Fe4Ru in No. 69, +1.8% shear strain between [001] and [100] by PBEsol → computed E_gap 0.00 eV
CuBiSeO in No. 129, at 5 GPa by WC → computed E_gap 0.31 eV [expt.: CuBiSeO (ZrCuSiAs type, P4/nmm) at ambient pressure: band gap = 0.8 eV]
Ni2PtFe3 in No. 123 by LDA (VWN) → computed E_gap 0.00 eV
HgBr2 in No. 137, -2% biaxial strain in the (001) plane by GW (G0W0@PBE) → computed E_gap 2.44 eV [expt.: unstrained HgBr2 (Cmc21): band gap = 3.5 eV (end member of Hg(BrxI1-x)2)]
InAlPAs in Pmm2, -4.5% biaxial strain in the (001) plane by HSE06@PBE → computed E_gap 1.36 eV
Sn2Ge2SSe3 in No. 6 by r2SCAN → computed E_gap 0.73 eV
GaBP2 in P-4m2 by HSE06 → computed E_gap 1.19 eV
MoSe2, nanosheet, on the lattice of MoS2 by revPBE+SOC → computed E_gap 1.30 eV
GePb3C3Sn in No. 6 by MS2 → computed E_gap 0.00 eV
omeiite (OsAs2) by HSE06 → computed E_gap 1.32 eV [expt.: optical gap = 0.9 eV (298 K, diffuse reflectance)]
K in Im-3m by LDA+SOC → computed E_gap 0.00 eV [expt.: band gap = 0 eV (a metal, no gap)]
AuLiB2C2 in No. 164, on the lattice of LiAgB2C2 by r2SCAN → computed E_gap 0.00 eV